Au5Ga [P63/mcm]; r2SCAN; calculated density 16.89 g/cc; decomposition energy ΔE_d (compound minus competing phases) 44 meV per atom; cohesive energy 3.36 eV/atom; electronic density of states at the Fermi level N(E_F) 0.24 per eV per atom
LiNdO2 [Pnma]; a learned potential, on slabs that it relaxed and DFT didn't; weighted surface energy ⟨γ⟩ from the Wulff construction (slabs optimised with an ML potential, not with DFT) 1.14 J/m2; surface area share of the dominant form in the equilibrium morphology (slabs relaxed by ML potential, not DFT) 23 %; Wulff shape flatness (MLIP-relaxed slabs, no DFT relaxation) 1.12; elongation of the Wulff construction from slabs optimized with a machine learning interatomic potential but not with DFT 1.15; ECS sphericity from MLFF-relaxed slabs without DFT relaxation 0.95
ZnTe:As ([As] = 10^17.45 cm⁻³, growth temperature 530 °C, anion share 0.47); HSE (33% exact exchange) defect energies in mass action; log10 hole carrier concentration (cm-3) 17.37; supersaturation (μ − μ_sat) -0.211 eV
Y2RuIn [P4/mmm]; r2SCAN+rVV10; atomic volume 22.9 Å³/atom
LaTe3 [Cmcm]; vdW-DF3-opt2; atomic volume 31.9 Å³/atom
PtCdSi [P4/nmm]; r2SCAN; atomic volume 18.5 Å³/atom
BaAl2O(BO3)2 [R32]; r2SCAN+rVV10; magnetic moment per atom 0.00 Bohr magnetons per atom
SrCaZnF6 [Cmcm]; a hybrid's calculation of manganese's light (HSE06 ΔSCF on r2SCAN+U's structure, scaled to measurement); luminescence energy of divalent manganese 2.16 eV
sodium sulfide (Na2S) [Pnma]; r2SCAN; formation enthalpy -1.24 eV/atom [observed: Na2S (Fm-3m): formation enthalpy -1.344 eV/atom (298 K)]
PdPb [P63/mmc]; r2SCAN+rVV10; formation enthalpy -0.28 eV/atom
RaPd2P2 [P4/mmm]; r2SCAN; atomic volume 21.9 Å³/atom
Sc2HfO4I2 [P-3m1]; DD-r2SCANH with spin-orbit coupling; calculated bandgap 2.78 eV
Ba3Cu2H8 [R-3m]; r2SCAN; atomic volume 14.5 Å³/atom
ZrSi2N4 [P-3m1]; r2SCAN+rVV10; magnetic moment per atom 0.00 Bohr magnetons per atom
Ca2Ir2Ge [Immm], (001) face; PBE; E_surf 0.74 J/m2
GdBrCl2 [C2/m]; r2SCAN+rVV10; maximum local magnetic moment 6.95 μ_B; volume magnetization μ_0M 0.00 T; E(lowest non-FM order) − E(FM) -2 meV per magnetic atom
Y2OsHg [Fm-3m], (110) surface; r2SCAN+rVV10; vacuum work function 3.65 eV
Ge2SiO6 [C2]; r2SCAN; high-frequency dielectric constant ε_∞ (r2SCAN) 2.73
ZnBeS2 [Pna21]; r2SCAN; high-frequency dielectric constant ε_∞ (r2SCAN) 5.23
AcIrGaSn2 [P4/nmm]; r2SCAN; magnetic moment per atom 0.00 Bohr magnetons per atom
AgSc4InS8 [F-43m]; r2SCAN; magnetic moment per atom 0.00 Bohr magnetons per atom
Td-niobium iridium tetratelluride; r2SCAN+rVV10; atomic volume 26.6 Å³/atom
InAlS3 [C2/m]; r2SCAN; calculated density 3.64 g/cc; cohesive energy 3.97 eV/atom
Ba2ZnPN [P21/m]; r2SCAN; magnetic moment per atom 0.00 Bohr magnetons per atom